At the r2SCAN meta-GGA level, NbZrHfN3 (P-6m2, No. 187) shows a theoretical density of 9.814 g/cm³, an average nearest-neighbor distance of 2.236 Å, an a-axis length of 3.092 Å, a lattice constant c of 16.54 Å and a mean distance between the niobium site and the 6 closest atoms of 2.227 Å.
At the BEEF-vdW level, Rh2ZrHfAs2 (P-4m2, No. 115) shows an elastic-constant Debye temperature T_D of 302.8 K.
At the DFT-LDA level, GaMg5 (R32, No. 155) shows a density of states within about 0.2 eV of the Fermi energy of 0.402 states/eV per atom.
At the PET-OMAD-S+D3(BJ) (machine-learned potential) level, β-V2O5 (P21/m) (+2.4% biaxial strain in the (001) plane) shows a cell volume per atom of 11.2 Å^3/atom. Measurements on unstrained V2O5 (Pmmn) find a volume of 12.91 Å³/atom (diffraction).
At the HSEsol level, AlMgSiN3 (P21, No. 4) shows a bulk modulus B_0 of 201 GPa.
According to r2SCAN+rVV10, ZnPb2O2Br2 (C2/m, No. 12) has a lowest ω_opt(Γ) (< 0 if imaginary) of 61.88 cm⁻¹.
At the MACE-MPA-0 (machine-learned potential) level, MnK2Cl4Br2 (I4/mmm, No. 139) (+2.4% biaxial strain in the (001) plane) shows a lowest ω_opt(Γ) (< 0 if imaginary) of -29.34 cm⁻¹.
At the optB88-vdW level, CuAu2FrSe2 (C2/m, No. 12) (+1% uniaxial strain along [010]) shows a calculated band gap of 1.32 eV.
At the DFT (PBEsol) level, ordered Sn0.1Ge0.2Si0.7 (R3m, No. 160) shows a cell volume per atom of 21.8 Å^3/atom.
At the MACE-MPA-0 (machine-learned potential) level, Cd2SiO4 (I4/mmm, No. 139) (remark: without LO-TO splitting) shows a top zone-centre optical mode of 729 cm⁻¹.
At the r2SCAN+D3(BJ) level, BiPTe2I2 (Pm) shows a cell volume per atom of 35.3 Å^3/atom.
At the r2SCAN meta-GGA level, Bi4Mg2SrBa2 (C2/m, No. 12) shows a lowest ω_opt(Γ) (< 0 if imaginary) of 46.31 cm⁻¹.
According to r2SCAN+rVV10, Pd2CuAl (P4/mmm) has a formation energy per atom of -0.62 eV per atom.
At the SG4 level, MgGeN2 (I-42d, No. 122) (remark: without LO-TO splitting) shows a top zone-centre optical mode of 740 cm⁻¹.
According to MACE-MPA-0 (machine-learned potential), AlGaInSb3 (Cc, No. 9) has a cell volume per atom of 31.7 Å^3/atom.
At the PET-OMat-S (machine-learned potential) level, Ta4Pd5Au (Cmmm) shows a cell volume per atom of 16.4 Å^3/atom.
According to r2SCAN+rVV10, LiKSe (Pnma, No. 62) has a cell volume per atom of 23.3 Å^3/atom. In experiments on LiKSe (P4/nmm), the volume is 24.62 Å³/atom (diffraction).
At the HSE06+D3(BJ) level, MoCu2Br6 (R-3, No. 148) (+2.4% biaxial strain in the (0001) plane, other dimensions held) shows a largest single-site spin moment (m_max) of 1.680 μ_B, a strain energy per atom of 6.358 meV per atom and an average in-plane stress (tensile positive) of 1.591 GPa.
At the DFT (PBEsol) level, CoSnGe (F-43m, No. 216) shows a formation energy per atom of -0.12 eV per atom.
At the r2SCAN meta-GGA level, SnCs2F3Br (I4mm, No. 107) shows a cell volume per atom of 30.2 Å^3/atom.
At the r2SCAN meta-GGA level, paramontroseite VO2 (Pnma) (-1.2% biaxial strain in the (010) plane) (remark: without LO-TO splitting) shows a top zone-centre optical mode of 627 cm⁻¹. In experiments on unstrained VO2 (low-temperature phase, P21/c), the highest zone-centre phonon is 710 cm⁻¹ (infrared-active, E perpendicular to a_m, infrared spectroscopy).
According to HSE06 hybrid DFT, SnCu5 (F-43m, No. 216) has a cell volume per atom of 13.9 Å^3/atom.
At the DFT (PBEsol) level, Bi2OTe2 (Cmc21) (remark: doubtful) shows an electron band mass of 0.19 m0.
According to PET-OMat-S (machine-learned potential), Cu3CdO4 (R3m, No. 160) has a lowest ω_opt(Γ) (< 0 if imaginary) of 31.77 cm⁻¹.
At the PET-MAD-S 1.6 (machine-learned potential) level, CuLaAs2 (R-3m, No. 166) shows a cell volume per atom of 20.8 Å^3/atom.
At the HSE06 hybrid DFT level, ilmenite SnCdO3 (R-3, No. 148) shows a calculated band gap of 2.80 eV. As measured, it has a band gap of 3.07 eV (ilmenite).
According to optB86b-vdW, Zn2KRbP2 (P-3m1, No. 164) has an electron band mass of 0.13 m0.
At the DFT (PBEsol) level, Ga2InBP4 (R3m, No. 160) (-0.5% biaxial strain in the (0001) plane) shows a strain energy per atom of 0.538 meV per atom and an average in-plane stress (tensile positive) of -0.906 GPa.
At the DFT-LDA level, ordered WSi0.5Ge1.5 (C2, No. 5) shows a density of states within about 0.2 eV of the Fermi energy of 0.427 states/eV per atom.
At the DFT (PBEsol) level, BiCaAsO6 (P312, No. 149) shows a bulk modulus B_0 of 102 GPa.
At the r2SCAN meta-GGA level, Au2LaSrP2 (P-3m1, No. 164) (-3.6% uniaxial strain along [11-20]) (remark: without LO-TO splitting) shows a top zone-centre optical mode of 262 cm⁻¹.
According to PET-OMat-S (machine-learned potential), AlIrS (Pmn21, No. 31) has a G_Hill of 74.41 GPa, an isotropic Young's modulus in the Voigt–Reuss–Hill (VRH) scheme of 188.3 GPa, a Voigt-Reuss-Hill Poisson ratio ν_VRH of 0.265, a longitudinal wave velocity of the polycrystalline aggregate of 5.253 km/s, a transverse elastic wave velocity in the polycrystal of 2.969 km/s and an elastic-constant Debye temperature T_D of 386.4 K.